Computed values

CuTeSeCl [P21/c] | r²SCAN+D4 | calculated bandgap 1.00 eV
thallium indium disulfide [I4/mcm] | PBEsol | E_f -0.51 eV/atom
LiYbSn [P-6m2] | r2SCAN | atomic volume 23.8 Å^3/atom
Ba13Ni2Zn4 [Immm] | r2SCAN | largest local moment 0.30 μ_B | μ_0M_s 0.04 T | spin polarization ratio at the Fermi energy (absolute value) 4 %
CaZnS2 [P63mc] | r2SCAN | E_f -1.55 eV/atom
ZnNiGa2S4 [I-4] | r2SCAN | B0 84 GPa
NaBeSb [P-6m2] | HSEsol | E_f -0.23 eV/atom
ScHfCuZn [P4/nmm] | r2SCAN | atomic volume 17.5 Å^3/atom
La2FeCrO6 [P21/c] | r²SCAN+U | magnetization M 0.20 μB per atom
La4IrPt3 [Pmm2] | r2SCAN | atomic volume 24.9 Å^3/atom
YbLuGa4 [P-3m1] | r2SCAN | atomic volume 19.4 Å^3/atom
VN2 [I4/mcm] | r2SCAN | magnetization M 0.00 μB per atom
Lu2Hf3O9 [Cm] | PBE | calculated direct band gap 4.08 eV
MoBrF2 [Immm] | r²SCAN+rVV10 | magnetization M 0.00 μB per atom
Mn2Ge [I4/mmm] | r2SCAN | magnetization M 0.92 μB per atom
Ba7Sb2 [P4/mmm], without spin polarization | r2SCAN | atomic volume 51.7 Å^3/atom
Ni3Fe2TcO8 [R-3m] | r2SCAN | largest local moment 3.52 μ_B | μ_0M_s 0.08 T
SiBrF3 [P21] | r²SCAN+rVV10 | density 2.93 g/cm3 | ΔE vs. competing phases 16 meV/atom | cohesive energy (E_coh) 4.55 eV/atom
CoFeF6 [P21/c] | r²SCAN+U | largest local moment 4.08 μ_B | μ_0M_s 0.00 T | lowest energy among non-FM spin configurations, referenced to FM -136 meV per magnetic atom
Li3Ni2OsO6 [C2/m] | r2SCAN | E_f -1.59 eV/atom
Eu3BeON2 [P4/mmm] | r2SCAN | atomic volume 15.8 Å^3/atom
Ca3EuN2H2 [C2/m] | r2SCAN | density 3.86 g/cm3 | ΔE vs. competing phases 65 meV/atom | cohesive energy (E_coh) 3.72 eV/atom | total DOS at the Fermi energy 0.23 per eV per atom
Al2Se3 [Pna21] | HSEsol | atomic volume 24.5 Å^3/atom [measured: Al2Se3 (Cc): volume = 24.63 Å³/atom (diffraction)]
LiCuBe4 [F-43m] | r2SCAN | density 3.23 g/cm3 | ΔE vs. competing phases 9 meV/atom | cohesive energy (E_coh) 3.51 eV/atom | total DOS at the Fermi energy 0.16 per eV per atom